When Ca3PbO4 in Pm-3m is calculated with HSE06, the calculated least direct gap is 1.59 eV and the density is 5.42 g/cm³.
We ran HSE06 on Cd2CuLuSe4 in Pnma and found that its calculated least direct gap is 1.68 eV.
When AgKCs6O2 in P-6m2 is calculated with HSE06, the calculated least direct gap is 0.67 eV.
We ran HSE06 on CsSbF4 in Pmmn and found that its calculated least direct gap is 5.92 eV.
We ran HSE06 on KBH4 in P42/nmc and found that its calculated least direct gap is 7.41 eV.
We ran HSE06 on LaBi3S6 in P21/c and found that its calculated least direct gap is 2.13 eV.
We ran HSE06 on FeLiSe2 in I-42d and found that its calculated least direct gap is 2.32 eV.
When NASICON-type NaTi2As3O12 is calculated with HSE06, the calculated least direct gap is 4.33 eV.
We ran HSE06 on As4Se4 in P21/c and found that its calculated least direct gap is 2.15 eV.
When KCaLuCN2F4 in Pnma is calculated with HSE06, the calculated least direct gap is 5.51 eV.
We ran HSE06 on Ag2BaS2 in P-3m1 and found that its calculated least direct gap is 2.01 eV.
When TlMgAs in F-43m is calculated with HSE06, the calculated least direct gap is 0.84 eV.
We ran HSE06 on Na2(OH)Br in P21/m and found that its calculated least direct gap is 4.97 eV.
When Cr2AgLi3O8 in P-1 is calculated with HSE06, the calculated least direct gap is 2.62 eV.
We ran HSE06 on AlK2HF4 in P4/mmm and found that its calculated least direct gap is 8.05 eV.
We ran HSE06 on Rb2PdPt2Te4 in Fmmm and found that its calculated least direct gap is 1.05 eV.
When TaBiBa2O6 in R-3 is calculated with HSE06, the calculated least direct gap is 3.64 eV, the density is 8.05 g/cm³ and the energy above competing phases is 25 meV/atom. In experiments on TaBiBa2O6 (R-3), the band gap is 3.2 eV (film, 40 nm, optical absorption).
We ran HSE06 on TaBa2TlO6 in I4/m and found that its calculated least direct gap is 3.99 eV.
We ran HSE06 on CsHfO5H5 in P-1 and found that its calculated least direct gap is 6.51 eV and its calculated band gap with spin-orbit coupling is 6.43 eV.
When MoSe2 in P-6m2 is calculated with HSE06, the calculated least direct gap is 1.78 eV. When MoSe2 (P63/mmc) is measured, the smallest direct gap is 1.57 eV (300 K, A exciton transition energy, exciton binding not added).
When Sn3CaS4 in Cmc21 is calculated with r2SCAN+rVV10, the calculated least direct gap is 0.97 eV.
We ran HSE06 on ZnGaSnP3 in Cm and found that its calculated least direct gap is 1.77 eV, its density is 4.37 g/cm³ and its energy above competing phases is 13 meV/atom.
When ZrLiCsS3 in Cmcm is calculated with HSE06, the calculated least direct gap is 2.48 eV.
When LuBO3 in C2/m is calculated with HSE06, the calculated least direct gap is 6.31 eV.